DFT results

Formula, Space group, Method, Remark, Mean atomic volume [Å^3/atom], measured
H2Cd2O2BrCl, P3m1, DFT (PBEsol), -, 15, -
RhPtO4, #65, DFT (PBE), -, 11, -
MoNbO4, #113, CHGNet 0.3.0 (machine-learned potential), doubtful: it relaxed to a cell whose proportions differ from the given one's by over 8%, 13, -
ZrTaVSi6, #3, DFT (r2SCAN), -, 15, -
Sn2GeSi, #160, DFT (PBEsol), -, 28, -
cubic double perovskite Ba2CaMoO6, -, DFT (PBE), -, 15, volume 14.71 Å³/atom (diffraction)
In3PAsSb, #44, DFT (PBE), -, 31, -
Sn2GeSi5C4, #6, DFT (r2SCAN), -, 15, -
Mg5Ag2Zn5, #6, PET-OMAD-S (machine-learned potential), -, 17, -
In5B2AlP8, #6, DFT (PBEsol), -, 21, -
1T-PtSe2, -, PBE+D3(BJ), -, 20, volume 20.18 Å³/atom (diffraction)
GeCSi6O16, #81, SevenNet-0 (machine-learned potential), -, 14, -
InScZnO4, #160, PET-MAD-S 1.6 (machine-learned potential), -, 13, -
MgZn2S3, #8, CHGNet 0.3.0 (machine-learned potential), -, 21, -
B20 OsSi, -, DFT (PBE), -, 14, volume 13.22 Å³/atom (diffraction)
trigonal Te, P3121, PET-OMat-S (machine-learned potential), -, 35, volume 33.77 Å³/atom (diffraction)